Simulation summary

GGA-PBEsol predicts that W6GaAl [Pm-3] (-2.4% uniaxial strain along [110]) has a density of states within about 0.2 eV of the Fermi level of 0.391 states/eV per atom, an energy relative to the unstrained cell of 10.03 meV/atom and a uniaxial stress, positive in tension of -8.843 GPa. r²SCAN predicts that TiYO3 [#221] (keeping the YAlO3 lattice) has a density of states within about 0.2 eV of the Fermi level of 0.318 states/eV per atom. Measurements on Ni (Fm-3m) find an ordered moment of 0.6 μB (for Ni, reduced to saturation at 0 K). GGA-PBE predicts that bcc nickel has a density of states within about 0.2 eV of the Fermi level of 1.641 states/eV per atom, a mean Fermi velocity of 2.681 10⁵ m/s, a spin polarisation near the Fermi level of -68.69 %, a largest spin moment on one atom of 0.577 μB and an energy relative to the fcc structure of 93.86 meV/atom. r2SCAN+rVV10 gives PdPtTe2S2 [#6] a density of states within about 0.2 eV of the Fermi level of 0.141 states/eV per atom. r²SCAN predicts that NbN (niobium mononitride) [#225] (P = 10 GPa) has a density of states within about 0.2 eV of the Fermi level of 0.438 states/eV per atom and a mean Fermi velocity of 8.874 10⁵ m/s. When unstrained CrTe (NiAs type, P63/mmc) is measured, the ordered moment is 2.45 μB (for Cr). optB88-vdW predicts that NiAs-type chromium monotelluride (uniaxial strain ε = +2% along [11-20]) has a density of states within about 0.2 eV of the Fermi level of 0.506 states/eV per atom, a mean Fermi velocity of 3.676 10⁵ m/s, a spin polarisation near the Fermi level of 52.29 % and a largest spin moment on one atom of 3.674 μB. r2SCAN+SOC gives ordered Ga0.5Al0.5Bi [#156] a density of states within about 0.2 eV of the Fermi level of 0.061 states/eV per atom. GFN1-xTB (tight binding) predicts that a free-standing 2D crystal of NbWSSe3 has a density of states within about 0.2 eV of the Fermi level of 0.720 states/eV per atom. GGA-PBE predicts that CrNbN2 [#25] (uniaxial strain ε = -1.2% along [001]) has a density of states within about 0.2 eV of the Fermi level of 0.467 states/eV per atom, a mean Fermi velocity of 2.680 10⁵ m/s, an energy relative to the unstrained cell of 2.339 meV/atom and a uniaxial stress, positive in tension of -6.797 GPa. GGA-PBEsol predicts that Co2Fe3 [#69] (ε_biax = +2% in the (100) plane) has a density of states within about 0.2 eV of the Fermi level of 1.129 states/eV per atom, a spin polarisation near the Fermi level of -38.69 %, a largest spin moment on one atom of 2.433 μB, an energy relative to the unstrained cell of 5.649 meV/atom and a mean in-plane stress, positive in tension of 4.428 GPa. vdW-DF gives PtHf3Si4 [#6] (keeping the Ti3PtSi4 lattice) a density of states within about 0.2 eV of the Fermi level of 0.396 states/eV per atom. GGA-PBEsol predicts that Ag2Cu3Al3 [P-6m2] has a density of states within about 0.2 eV of the Fermi level of 0.257 states/eV per atom.